## Al2CO in I-42d
GW (G₀W₀@r²SCAN) results
calculated band gap E_g: 3.4 eV

## Ga2SeS in P63mc, No. 186
TASK results
calculated band gap E_g: 2.4 eV

## AlN (aluminium nitride) in P63mc, No. 186, start: HSE06
GW (G₀W₀@HSE06) results
calculated band gap E_g: 3.8 eV
observed: AlN (hexagonal, P63mc): band gap = 6.28 eV (0 K)

## SnP2O7 in P21/c
G0W0 with spin-orbit coupling results
calculated band gap E_g: 7.9 eV

## CaReB4 in Pbam, No. 55
r2SCAN meta-GGA results
calculated band gap E_g: 0.1 eV

## WMo2Se2S4 in Cmcm, No. 63
HSE06+D3 results
calculated band gap E_g: 1.2 eV

## Nd2Ti2O7 (neodymium dititanate) in P21, No. 4
HSE06 hybrid DFT results
remark: 4f levels left out
calculated band gap E_g: 4.5 eV

## Na2CaNb4O8 in P2/c, No. 13
HSE06 hybrid DFT results
calculated band gap E_g: 2.2 eV

## RbLiAlF5 in C2/c, No. 15
HSE06 hybrid DFT results
calculated band gap E_g: 9.5 eV

## NaAl(CN2)2 in Pnnm, No. 58
B3LYP results
calculated band gap E_g: 5.0 eV

## W2Si3As3SeS3 in P-6, No. 174
HSE06 hybrid DFT results
calculated band gap E_g: 1.4 eV

## tI-Na2ZnSn5
HSE06 hybrid DFT results
calculated band gap E_g: 0.7 eV

## ZnNb4Se8 in F-43m, No. 216
HSE06 hybrid DFT results
calculated band gap E_g: 0.6 eV

## CdGeTeSe in P3m1
DD-RSH-CAM with spin-orbit coupling results
calculated band gap E_g: 1.1 eV

## wolframite-type GaTaO4 in P2/c
G0W0 with spin-orbit coupling results
calculated band gap E_g: 5.6 eV
observed: band gap = 4.61 eV (powder, diffuse reflectance)

## ZnThN2 in Cm, No. 8
HSE06 hybrid DFT results
calculated band gap E_g: 2.9 eV

## La2Pd5GaO2 in I4/mmm, No. 139
r2SCAN meta-GGA results
calculated band gap E_g: 0.0 eV

## Mg3VS4 in P63/mmc, No. 194
HSE06 hybrid DFT results
calculated band gap E_g: 2.8 eV

## forsterite (dimagnesium silicate)
HSE06 hybrid DFT results
calculated band gap E_g: 6.8 eV
observed: band gap = 8.4 eV (forsterite, single crystal)

## BiAuO2 in P21/m, No. 11
r2SCAN meta-GGA results
calculated band gap E_g: 1.3 eV

## GaHf3Zr3TaO16 in P1, No. 1
r2SCAN meta-GGA results
calculated band gap E_g: 4.0 eV

## NaAlTe2 in I4/mcm
HSE06 hybrid DFT results
calculated band gap E_g: 2.0 eV

## HoOCl (holmium oxide chloride) in P4/nmm, No. 129
HSE06 hybrid DFT results
remark: 4f levels left out
calculated band gap E_g: 6.6 eV

## AlF3 (aluminum trifluoride) in Fd-3m, No. 227
DD-RSH-CAM results
calculated band gap E_g: 16.1 eV
observed: AlF3 (R-3c): band gap = 11.0 eV (approximate value)